Computed values

Formula & Space group & System & Theory & Remark & Result & experiment \\
\hline
Mo2S3Te & P3m1 & - & HSE06@PBE & - & computed band gap 0.84 eV & - \\
GeSb2Se4 & - & two-dimensional (2D) nanosheet, εyy = +2%, other strain components zero, y in-plane and ⊥ shortest lattice vector & r2SCAN meta-GGA & doubtful & E_vac − E_CBM 4.85 eV & - \\
NaCu3S2 & C2/m & - & PET-MAD-S 1.6 (machine-learned potential) & - & lowest zone-centre optic mode frequency (negative when imaginary) 22.11 cm-1 & - \\
Ba2FeGaF9 & P21 & - & PBE+U & - & largest single-site spin moment (m_max) 3.770 μB & - \\
TiO2 & P42/nmc & - & MACE-MPA-0 (machine-learned potential) & doubtful: the cell is unstable against strain in DFT & second-order elastic constant C11 51.49 GPa; second-order elastic constant C12 420.4 GPa; second-order elastic constant C13 36.61 GPa; second-order elastic constant C33 83.24 GPa; second-order elastic constant C44 -153.2 GPa & - \\
SnSi5Ge6 & Pmm2 & ε_[100] = -1%, uniaxial & HSE06 hybrid DFT & doubtful: the step to a band edge, which was taken from another method's bands, may not hold here & computed band gap 0.77 eV & - \\
ZrPtS2Se2 & - & sheet & PET-OMat-S (machine-learned potential) & - & lowest zone-centre optic mode frequency (negative when imaginary) 57.81 cm-1 & - \\
wurtzite ZnSe & - & - & r2SCAN meta-GGA & - & mean atomic volume 22.8 Å³ per atom & volume 22.39 Å³/atom (diffraction) \\